At the r²SCAN level, Y5Se2 (space group #15) shows an atomic volume of 28.0 Å3/atom.
According to r²SCAN, Zr2Tc3Si4 (space group #14) has an atomic volume of 15.1 Å3/atom.
At the r²SCAN level, Zn5Al7 (space group #25) shows an atomic volume of 15.4 Å3/atom.
According to r2SCAN+U, CaV4O10 (space group #25) has an atomic volume of 13.0 Å3/atom.
As measured, LaAlSi2 (P-3m1) has a volume of 21.80 Å³/atom (diffraction). According to r²SCAN, LaAlSi2 (space group #164) has an atomic volume of 21.8 Å3/atom.
At the r²SCAN level, Ag32F (space group #221) (no spin) shows an atomic volume of 17.3 Å3/atom.
At the HSE06+D3 level, HgCdTeS (space group R3m) shows an atomic volume of 28.9 Å3/atom.
When AgBiP2S6 (P-1) is measured, the volume is 21.67 Å³/atom (293 K, diffraction). At the r2SCAN+rVV10 level, AgBiP2S6 (space group #2) shows an atomic volume of 21.9 Å3/atom.
According to r²SCAN, LaHf3N5 (space group #63) has an atomic volume of 13.2 Å3/atom.
According to r²SCAN, NpTaO4 (space group #13) has an atomic volume of 13.3 Å3/atom.
According to r²SCAN, InTi7N8 (space group #225) has an atomic volume of 9.9 Å3/atom.
According to r²SCAN, Sr3AgSn3 (space group #12) has an atomic volume of 31.7 Å3/atom.
At the r2SCAN+U level, perovskite MnVO3 (space group Pnma) shows an atomic volume of 10.0 Å3/atom.
According to HSE06+D3, Ca3CdO4 (space group #65) has an atomic volume of 13.1 Å3/atom.
At the vdW-DF3-opt2 level, BiCuO2 (space group P21/m) shows an atomic volume of 16.3 Å3/atom.
At the r2SCAN+rVV10 level, TiRh2Cu (space group Fm-3m) shows an atomic volume of 13.4 Å3/atom.
At the r²SCAN level, Ba2Ru3O10 (space group #12) shows an atomic volume of 14.3 Å3/atom.
At the r2SCAN+rVV10 level, Cd5In2Se8 (space group #119) shows an atomic volume of 28.4 Å3/atom.
According to r²SCAN, V6AuAl (space group #200) has an atomic volume of 14.3 Å3/atom.
According to r²SCAN, MgZnS2 (space group #33) has an atomic volume of 21.1 Å3/atom.
At the HSE06 level, Zn8In7BP8S8 (space group P1) shows an atomic volume of 21.9 Å3/atom.
At the r²SCAN level, RuSn (space group #221) shows an atomic volume of 16.5 Å3/atom.
Measurements on P2Te2O9 (Cc) find a volume of 13.21 Å³/atom (298 K, diffraction). According to r2SCAN+rVV10, P2Te2O9 (space group Cc) has an atomic volume of 12.9 Å3/atom.
At the r²SCAN level, Zr5Sb3Se (space group #193) shows an atomic volume of 21.5 Å3/atom.
When Li2C2 (Immm) is measured, the volume is 11.99 Å³/atom (diffraction). At the r²SCAN level, lithium carbide (space group #71) shows an atomic volume of 11.7 Å3/atom.
According to r²SCAN, skutterudite LaRu4As12 has an atomic volume of 18.4 Å3/atom.
At the r2SCAN+rVV10 level, SrGe7N10 (space group Pc) shows an atomic volume of 13.8 Å3/atom.
According to r²SCAN, Mn3Ru (space group #63) has an atomic volume of 13.9 Å3/atom.
At the r2SCAN+rVV10 level, CaNdBi (space group I4/mmm) shows an atomic volume of 32.2 Å3/atom.
According to r²SCAN, FeCoB (space group #69) has an atomic volume of 8.8 Å3/atom.
At the r2SCAN+rVV10 level, Ag2CdSnSeS3 (space group Pc) shows an atomic volume of 25.0 Å3/atom.
According to r²SCAN, SrAu4Cd2 (space group #139) has an atomic volume of 21.1 Å3/atom.